Calculated properties

With HSE12s, we obtain for GdAlO3 perovskite (100) (10.6 Å thin film) a theoretical band gap of 5.1 eV. As measured, bulk GdAlO3 (Pnma) has an optical gap of 7.08 eV (host exciton energy).
With HISS, we obtain for the (100) surface of Sr5SSe4 [I4/mmm] (6.5 Å film) a theoretical band gap of 2.1 eV.
With DFT (LDA), we obtain for AuCuF6 [#148] (remark: doubtful: the gap is so narrow that the bands may be crossed or inverted) a theoretical band gap of 0.1 eV.
With DFT-PBEsol, we obtain for a (001)-oriented film of Mg2YNi (ca. 12 Å thick, in the ordered crystal's own setting, outermost Mg sites occupied by In) a theoretical band gap of 0.0 eV.
Calculations on La3Pt2NiZnSn2 (010) [#38] (19.4 Å thin film) with DFT-HSE06 yield a theoretical band gap of 0.0 eV.
Calculations on MgAgZn2 [#119] with DFT (LDA) yield a theoretical band gap of 0.0 eV.
Calculations on Zr2VCo3 [#166] with DFT-HSE06 yield a theoretical band gap of 0.0 eV.
Calculations on Co2PdNi [#187] with DFT-r2SCAN yield a theoretical band gap of 0.0 eV.